La4MoSbSe2 (P2/m)
functional: AM05
magnetization M: 0.12 μB per atom

silver indium antimonide (Ag3InSb2) (Cmcm)
functional: rSCAN
remark: doubtful: it includes the strain energy of another functional's geometry
E_form: 0.07 eV per atom

In3Ga2P5 (R-3m)
functional: DFT (r2SCAN)
theoretical density: 5.548 g/cc
mean nearest-neighbour distance: 2.642 Å
a-axis lattice constant: 3.776 Å
unit-cell edge length c: 46.44 Å
average distance from the Ga site to its 6 nearest neighbors: 2.589 Å

CO2 (P42/mnm), under an applied pressure of 1 GPa
functional: vdW-DF3-opt1
remark: without LO-TO splitting
highest Γ-point phonon frequency: 2325 cm^-1
lab value: CO2 (alpha-CO2 (cubic), Pa-3): highest zone-centre phonon 2344 cm⁻¹ (film, 65 K, infrared transmission spectroscopy)